According to rVV10, NiO2 (space group P63mc) (+0.75% biaxial strain in the (0001) plane) (remark: doubtful: it relaxed to a cell whose proportions differ from the given one's by over 8%) has a calculated direct gap E_g,dir of 0.942 eV.
According to DFT (PBEsol), B2NP (space group P-4m2) (ε_[001] = +1%, uniaxial) has a mean atomic volume of 8.7 A^3/atom.
According to DFT (PBEsol), Ni9FeMn2 (space group P-3m1) has a mean atomic volume of 10.7 A^3/atom.
According to HSE06 hybrid DFT, Zr4CN3 (space group R-3m) has a calculated energy gap of 0.00 eV.
At the PET-OMat-S (machine-learned potential) level, GaAl2InPSb3 (space group Cm) shows an isotropic aggregate V_P of 4.352 km s⁻¹, a transverse wave speed c_T in a polycrystalline solid of 2.453 km s⁻¹ and a Debye temperature (elastic) of 264.3 K.
According to DD-RSH-CAM, tI16-B2CO (pressure: 2.5 GPa) has a calculated direct gap E_g,dir of 5.809 eV.
According to HSEsol, Hf2AlY3N4 (space group Cm) has an electronic density of states near the Fermi level (within about 0.4 eV) of 0.324 states/eV per atom.
At the PET-OMAD-S (machine-learned potential) level, SnAuCu (space group F-43m) shows a formation energy per atom of -0.05 eV/atom.
At the HSE06 hybrid DFT level, ZrYF6 (space group Fm-3m) shows a lowest zone-center optical phonon frequency (negative if imaginary) of 61.55 cm⁻¹.
At the GW (G0W0@r2SCAN) level, rutile germanium(IV) oxide (ε_[001] = -0.8%, uniaxial) shows a calculated direct gap E_g,dir of 4.318 eV. In the lab, unstrained GeO2 (rutile, P42/mnm) shows a band gap of 4.6 eV (single crystal, spectroscopic ellipsometry).
According to DFT (PBEsol), Zn3CdMgO5 (space group R3m) has a hole conductivity effective mass (directional harmonic mean) of 0.518 m₀, a Hill shear modulus of 32.29 GPa, a modulus of elasticity (Hill average) of 89.37 GPa, a c11 of 182.5 GPa and a c12 of 99.31 GPa.
According to r2SCAN+D3(BJ)+SOC, LuZnRbBr6 (space group P312) has a formation energy per atom of -1.87 eV/atom.
According to DFT (PBEsol), AgLu2Mg (space group Fm-3m) has a Debye temperature (elastic) of 200.7 K.
According to PET-OMat-S (machine-learned potential), Fe4VMg (space group F-43m) has a lowest zone-center optical phonon frequency (negative if imaginary) of 155.2 cm⁻¹.
According to HSE06 hybrid DFT, LuFr3F6 (space group I4/m) has a calculated direct gap E_g,dir of 7.327 eV.
At the DFT (PBEsol) level, Cu3Rh (space group P-6m2) shows a lowest zone-center optical phonon frequency (negative if imaginary) of 78.66 cm⁻¹, a phonon resistivity ρ_ph perpendicular to c at T = 300 K of 7.217 μΩ cm, a c-axis ρ_e-ph at 300 K of 9.536 μΩ cm, an electron-phonon interaction constant lambda of 0.329 and a conduction-electron mean free path at 300 K of 10.70 nm.
According to DFT (PBEsol), Cd2SnGeAs4 (space group I-42m) (remark: without LO-TO splitting) has a highest Γ-point phonon frequency of 257 cm⁻¹.
At the HSE06 hybrid DFT level, CuZnSrGe2 (space group I-4m2) (remark: without LO-TO splitting) shows a highest Γ-point phonon frequency of 227 cm⁻¹.
At the DFT (PBEsol) level, Fe3VZr2 (space group R-3m) (pressure: 16 GPa) shows an electronic density of states near the Fermi level (within about 0.2 eV) of 0.941 states/eV per atom, a spin polarization near the Fermi level of -19.79 % and a largest atomic spin magnetic moment of 0.586 μB.
At the rVV10 level, PbZr2GeS6Se2 (space group Cm) (pressure: 3 GPa) shows a mean atomic volume of 22.3 A^3/atom.
According to r2SCAN+rVV10, PdTeSe (space group P21/c) (ε_[010] = +1.6%, uniaxial) (remark: without LO-TO splitting) has a highest Γ-point phonon frequency of 221 cm⁻¹.
According to DFT (PBEsol), Sr4GeS5 (space group I4) (at 2 GPa) (remark: without LO-TO splitting) has a highest Γ-point phonon frequency of 248 cm⁻¹.
According to WC, PbRhTiLi (space group F-43m) has an electron effective mass of 1.01 m₀.
At the HSE06 hybrid DFT level, GaRh2Ba (space group R-3m) shows a formation energy per atom of -0.58 eV/atom.